{"formula": "C6Mo2Ta3V", "sg": "Pm", "case": "-4.5% (100) biaxial strain", "xc": "PBE", "lattice constant a [Å]": 5.637, "lattice constant b [Å]": 2.968, "lattice constant c [Å]": 7.245, "density [g/cm³]": 11.75, "mean distance to the nearest neighbour [Å]": 2.108, "shortest distance from C to its first shell of neighbours [Å]": 2.044}
{"formula": "GeNV3", "sg": "Cmcm", "xc": "r2SCAN", "lattice constant a [Å]": 3.025, "lattice constant b [Å]": 10.04, "lattice constant c [Å]": 7.725, "density [g/cm³]": 6.782, "mean distance to the nearest neighbour [Å]": 2.099, "shortest distance from Ge to its first shell of neighbours [Å]": 2.552}
{"formula": "defect chalcopyrite cadmium selenogallate", "sg": "I-4", "case": "-1% (001) biaxial strain", "lab value": "unstrained CdGa2Se4 (I-4): a = 5.743, c = 10.756 Å (structure refinement); unstrained CdGa2Se4 (defect chalcopyrite, I-4): density = 5.32 g/cm³", "xc": "PBE", "lattice constant a [Å]": 5.810, "lattice constant c [Å]": 11.10, "density [g/cm³]": 5.032, "mean distance to the nearest neighbour [Å]": 2.486, "shortest distance from Cd to its first shell of neighbours [Å]": 2.678, "longest distance from Cd to its first shell of neighbours [Å]": 2.678}
{"formula": "AsNPbZr", "sg": "P3m1", "case": "pressurized to 1 GPa", "xc": "rev-vdW-DF2", "lattice constant a [Å]": 3.451, "lattice constant c [Å]": 8.541, "density [g/cm³]": 7.303, "mean distance to the nearest neighbour [Å]": 2.423, "shortest distance from As to its first shell of neighbours [Å]": 2.670, "longest distance from As to its first shell of neighbours [Å]": 2.670}
{"formula": "FeLa2O6Sc", "sg": "P4/mmm", "case": "pressurized to 5 GPa", "xc": "PBEsol", "lattice constant a [Å]": 3.893, "lattice constant c [Å]": 7.678, "density [g/cm³]": 6.773, "mean distance to the nearest neighbour [Å]": 2.058, "mean distance from the Sc site to its 6 nearest neighbours [Å]": 1.969}
{"formula": "CrF6InRb2", "sg": "Fm-3m", "xc": "PBE+U", "lattice constant a [Å]": 9.117}
{"formula": "stannous sulfide", "sg": "Imm2", "case": "+1.2% (010) biaxial strain", "lab value": "unstrained SnS (orthorhombic, Pnma): density = 5.08 g/cm³", "xc": "rev-vdW-DF2", "lattice constant a [Å]": 4.161, "lattice constant b [Å]": 5.819, "lattice constant c [Å]": 4.168, "density [g/cm³]": 4.962, "mean distance to the nearest neighbour [Å]": 2.821, "shortest distance from S to its first shell of neighbours [Å]": 2.821}
{"formula": "cupric selenate", "sg": "Cmcm", "case": "-0.75% strain applied along the [100] axis", "xc": "PBEsol", "lattice constant a [Å]": 5.454, "lattice constant b [Å]": 8.067, "lattice constant c [Å]": 6.499, "density [g/cm³]": 4.797, "mean distance to the nearest neighbour [Å]": 1.721, "shortest distance from O to its first shell of neighbours [Å]": 1.660}
{"formula": "Hf3O8Zr", "sg": "Pmm2", "xc": "PBEsol", "lattice constant a [Å]": 3.572, "lattice constant b [Å]": 7.142, "lattice constant c [Å]": 5.169, "density [g/cm³]": 9.504, "mean distance to the nearest neighbour [Å]": 2.064, "shortest distance from Hf to its first shell of neighbours [Å]": 2.061}
{"formula": "In2N4ScY", "sg": "P2/m", "case": "+0.5% strain applied along the [100] axis", "xc": "PBEsol", "lattice constant a [Å]": 5.618, "lattice constant b [Å]": 3.323, "lattice constant c [Å]": 5.762, "density [g/cm³]": 6.905, "mean distance to the nearest neighbour [Å]": 2.303, "shortest distance from Y to its first shell of neighbours [Å]": 2.337}
{"formula": "divanadium pentoxide", "sg": "P-1", "case": "+3% (100) biaxial strain", "lab value": "unstrained V2O5 (Pmmn): density = 3.36 g/cm³ (293 K)", "xc": "PBE+D3(BJ)", "lattice constant a [Å]": 4.121, "lattice constant b [Å]": 6.777, "lattice constant c [Å]": 6.893, "density [g/cm³]": 3.244, "mean distance to the nearest neighbour [Å]": 1.694, "shortest distance from O to its first shell of neighbours [Å]": 1.601}
{"formula": "Ga4PSb3", "sg": "Cm", "xc": "PBEsol", "lattice constant a [Å]": 15.60, "lattice constant b [Å]": 4.192, "lattice constant c [Å]": 7.258, "density [g/cm³]": 5.332, "mean distance to the nearest neighbour [Å]": 2.508, "β of the conventional cell [°]": 117.6}